First-principles data

Compound & Symmetry & Case & Theory & Result & measured \\
\hline
BaAgPTe$_4$ & I-4 & - & DFT-HSE06 & calculated smallest valence-to-conduction band gap at the same k-point 1.565 eV; median optical transition energy 4.666 eV & - \\
cotunnite HfO$_2$ & - & - & DFT-PBEsol & calculated smallest valence-to-conduction band gap at the same k-point 3.248 eV & HfO2 (monoclinic, P21/c): smallest direct gap = 5.61 eV (powder, 300 K, diffuse reflectance) \\
FeN3O3Br & P63mc & at 3 GPa & r2SCAN+D3(BJ) & calculated smallest valence-to-conduction band gap at the same k-point 1.428 eV & - \\
KNaTl2Cl8 & I-4 & -3% uniaxial strain along [100] & DFT-HSE06 & calculated smallest valence-to-conduction band gap at the same k-point 3.439 eV & - \\
orthorhombic KAlO$_2$ & - & biaxially strained by +0.8% in the (001) plane & DFT (LDA) & calculated smallest valence-to-conduction band gap at the same k-point 4.329 eV & - \\
bromoform (CHBr$_3$) & P6$_3$ & pressure: 4.5 GPa & optB88-vdW & calculated smallest valence-to-conduction band gap at the same k-point 3.447 eV & - \\
Ag$_2$CdSiSSe$_3$ & Cm & - & GAM & calculated smallest valence-to-conduction band gap at the same k-point 0.665 eV & - \\
NaHO & P4/nmm & - & LC-ωPBE & calculated smallest valence-to-conduction band gap at the same k-point 10.88 eV; median optical transition energy 19.00 eV & - \\